Simulation summary

When AlTi2ScO6 [R3] is calculated with GGA-PBEsol, the electronic density of states near the Fermi level (within about 0.2 eV) is 0.441 states/eV per atom, the spin polarization P close to the Fermi level is 76.24 % and the maximum local spin moment is 0.818 μB. When AlCuV [P4/nmm] is calculated with PET-OMAD-S (machine-learned potential), the G_VRH is 55.74 GPa, the VRH-averaged elastic modulus E is 147.2 GPa, the elastic modulus C11 is 171.4 GPa, the elastic modulus C12 is 139.9 GPa, the elastic modulus C13 is 97.05 GPa and the elastic modulus C33 is 221.4 GPa. We ran GGA-PBEsol on CuCr2N [Pmmn] and found that its lowest optical phonon frequency at Γ (imaginary shown as negative) is 89.33 1/cm. When ScPo [P63/mmc] is calculated with GGA-PBEsol (remark: without LO-TO splitting), the highest optical phonon frequency at Γ is 194 1/cm. When Sn2CsBr5 [I4/mcm] is calculated with r²SCAN, the harmonic mean of the directional hole effective masses is 1.835 mₑ. Experiment gives unstrained Ir3UB2 (P6/mmm) a volume of 13.24 Å³/atom (diffraction). We ran OFR2 on Ir3UB2 [P6/mmm] (+0.5% uniaxial strain along [0001]) and found that its volume is 13.4 A^3/atom. We ran r²SCAN on ZnSrOTe [P63mc] and found that its harmonic mean of the directional hole effective masses is 0.344 mₑ. We ran AM05 on AgCrHf2 [P4/mmm] and found that its electronic density of states near the Fermi level (within about 0.2 eV) is 0.945 states/eV per atom and its ⟨vF⟩ is 3.166 10⁵ m/s.